Within DD-RSH-CAM, TlSmS2 [R-3m] (remark: 4f levels left out) is found to have a calculated band gap of 2.43 eV.
Within HSE06, lithium zinc thiophosphate (LiZnPS4) [I-4] is found to have a calculated band gap of 3.80 eV. As measured, it has a band gap of 3.38 eV (powder, optical gap).
Pt2AuH [P3m1] was studied in r2SCAN, where its calculated band gap equals 0.00 eV.
Within r2SCAN, Mo2P3 [P-6m2] is found to have a calculated band gap of 0.00 eV.
Within r2SCAN+rVV10, ZnSiSbAs [I212121] is found to have a calculated band gap of 0.00 eV.
AgBiSeS [Cc] was studied in HSE06, where its calculated band gap equals 0.88 eV.
Within HSE06, KReO4 [I41/a] is found to have a calculated band gap of 5.67 eV.
Within HSE06, RuMo2Se4 [P-1] is found to have a calculated band gap of 0.92 eV. Experimentally, RuMo2Se4 (Chevrel phase, R-3) has a band gap of 1.3 eV.